formula	symmetry	system	theory	remark	result	measured
W₂NbS₄Te₂	#156	-	r2SCAN+D3(BJ)	-	density of states within about 0.2 eV of the Fermi level 0.381 states/eV per atom	-
Sr₂RhAl	#160	-	AM05	-	density of states within about 0.2 eV of the Fermi level 0.698 states/eV per atom; mean Fermi velocity 3.902 10⁵ m/s	-
WNiGa	Cmmm	-	r²SCAN	doubtful: the average over energy may be far from the value at the Fermi level itself, and can even change the other way	density of states within about 0.2 eV of the Fermi level 0.553 states/eV per atom	-
Co₃PtAl₄	#229	-	PBEsol	-	density of states within about 0.2 eV of the Fermi level 0.466 states/eV per atom; spin polarisation near the Fermi level 43.79 %; largest spin moment on one atom 0.447 μB	-
Ti2Au2C	R-3m	-	PBEsol	-	density of states within about 0.2 eV of the Fermi level 0.469 states/eV per atom; shear modulus (Hill average) 66.81 GPa; Young's modulus (Hill average) 177.1 GPa; elastic constant C11 251.3 GPa; elastic constant C12 114.2 GPa; elastic constant C13 126.0 GPa	-
InCrFBrCl	Pmm2	spins ferromagnetic	r²SCAN	-	density of states within about 0.2 eV of the Fermi level 0.166 states/eV per atom; spin polarisation near the Fermi level 100 %; largest spin moment on one atom 3.777 μB	-
Al₄Se₃S₂	#12	on the lattice of In4Se3S2	PBEsol	-	density of states within about 0.2 eV of the Fermi level 0.270 states/eV per atom	-
beta′-AgZn	Pm-3m	-	AM05	-	density of states within about 0.2 eV of the Fermi level 0.242 states/eV per atom; mean Fermi velocity 14.66 10⁵ m/s	-
WC-type ZrSe	P-6m2	-	PBEsol	-	density of states within about 0.2 eV of the Fermi level 0.112 states/eV per atom; shear modulus (Hill average) 79.91 GPa; Young's modulus (Hill average) 199.3 GPa; elastic constant C11 189.5 GPa; elastic constant C12 80.54 GPa; elastic constant C13 102.2 GPa	-
Ag₃CuAl₂	#38	on the lattice of Ag3CuIn2	OFR2	-	density of states within about 0.2 eV of the Fermi level 0.282 states/eV per atom	-
CoNiSn	#216	-	MS-PBEl	not the ground state	density of states within about 0.2 eV of the Fermi level 2.105 states/eV per atom; mean Fermi velocity 1.568 10⁵ m/s; spin polarisation near the Fermi level -79.40 %; largest spin moment on one atom 1.821 μB	-
Ni2Ge	P63/mmc	+1.6% uniaxial strain along [11-20], other dimensions held	PBEsol	-	density of states within about 0.2 eV of the Fermi level 0.616 states/eV per atom; energy relative to the unstrained cell 2.653 meV/atom; uniaxial stress, positive in tension 4.621 GPa	-
Mg₄IrPtAl₂	#187	at 6 GPa	LAK	-	density of states within about 0.2 eV of the Fermi level 0.427 states/eV per atom	-
Mn3Ge	Pm-3m	-	PBEsol	-	density of states within about 0.2 eV of the Fermi level 1.125 states/eV per atom; mean Fermi velocity 1.858 10⁵ m/s; spin polarisation near the Fermi level 62.01 %; largest spin moment on one atom 1.672 μB; magnetocrystalline anisotropy (positive for an easy axis) 0.000 meV/atom; magnetocrystalline anisotropy per volume (positive for an easy axis) 0.000 MJ/m³	Mn3Ge (D0_22, I4/mmm): magnetic anisotropy constant = 0.91 MJ/m³ (298 K); Mn3Ge (P63/mmc): ordered moment = 2.5 μB (for Mn, roughly, at 100 K, by neutron diffraction, on a powder)
PtLi₇	#225	-	MS2	doubtful: the k-mesh, or the interpolation on it, may be too coarse	density of states within about 0.2 eV of the Fermi level 0.347 states/eV per atom	-
Nb₃WMo₄	#123	-	LDA	-	density of states within about 0.2 eV of the Fermi level 0.525 states/eV per atom	-
InBi (indium monobismuthide)	#187	+1% uniaxial strain along [0001]	r²SCAN	doubtful: the k-mesh, or the interpolation on it, may be too coarse	density of states within about 0.2 eV of the Fermi level 0.511 states/eV per atom; energy relative to the unstrained cell 0.435 meV/atom; uniaxial stress, positive in tension 0.583 GPa	-
CaCuO₂	#65	-1.5% biaxial strain in the (010) plane	OFR2	-	density of states within about 0.2 eV of the Fermi level 0.271 states/eV per atom	-
LaPdPb₂	#63	-	HSE06	doubtful: the k-mesh, or the interpolation on it, may be too coarse	density of states within about 0.2 eV of the Fermi level 0.389 states/eV per atom	-
Au6InSn2	C2/m	+0.75% shear strain between [100] and [010]	BLYP	-	density of states within about 0.2 eV of the Fermi level 0.334 states/eV per atom	-
rhombohedral lanthanum cobalt oxide	-	-1% biaxial strain in the (0001) plane	LDA	-	density of states within about 0.2 eV of the Fermi level 0.647 states/eV per atom	-
NbWGaC	#6	-	LDA	-	density of states within about 0.2 eV of the Fermi level 0.460 states/eV per atom	-
Mn2Ge	P63/mmc	-3% uniaxial strain along [0001], other dimensions held	PBEsol	-	density of states within about 0.2 eV of the Fermi level 1.005 states/eV per atom; spin polarisation near the Fermi level -12.49 %; largest spin moment on one atom 1.895 μB; energy relative to the unstrained cell 12.77 meV/atom; uniaxial stress, positive in tension -10.56 GPa	-
AgNi₇	#166	-	r²SCAN	-	density of states within about 0.2 eV of the Fermi level 1.198 states/eV per atom; spin polarisation near the Fermi level -75.90 %; largest spin moment on one atom 0.783 μB	-
211 MAX phase Ti₂AlC	-	+2% uniaxial strain along [0001], other dimensions held	LDA	-	density of states within about 0.2 eV of the Fermi level 0.357 states/eV per atom	-
MnNiGa4	P4/mmm	on the lattice of MnNiSi4	LDA	-	density of states within about 0.2 eV of the Fermi level 0.457 states/eV per atom; spin polarisation near the Fermi level -20.59 %; largest spin moment on one atom 1.705 μB	-
AuCuZn₂	#59	-	HSE06	-	density of states within about 0.2 eV of the Fermi level 0.205 states/eV per atom	-
PtPd2NiGe4	Pm	+1.5% uniaxial strain along [001]	MS2	-	density of states within about 0.2 eV of the Fermi level 0.307 states/eV per atom	-
In₄Cd₃	#166	-	mTASK	-	density of states within about 0.2 eV of the Fermi level 0.382 states/eV per atom	-
MoPt₃	#221	-	MN15-L	-	density of states within about 0.2 eV of the Fermi level 0.712 states/eV per atom; mean Fermi velocity 3.808 10⁵ m/s; spin polarisation near the Fermi level 70.42 %; largest spin moment on one atom 2.039 μB	-
PbSe₂ (lead diselenide)	#225	-	TM	-	density of states within about 0.2 eV of the Fermi level 1.352 states/eV per atom; mean Fermi velocity 3.755 10⁵ m/s	-
HfPd₂In	#123	-1.5% uniaxial strain along [100]	r²SCAN	-	density of states within about 0.2 eV of the Fermi level 0.455 states/eV per atom; mean Fermi velocity 4.539 10⁵ m/s; energy relative to the unstrained cell 1.210 meV/atom; uniaxial stress, positive in tension -1.327 GPa	-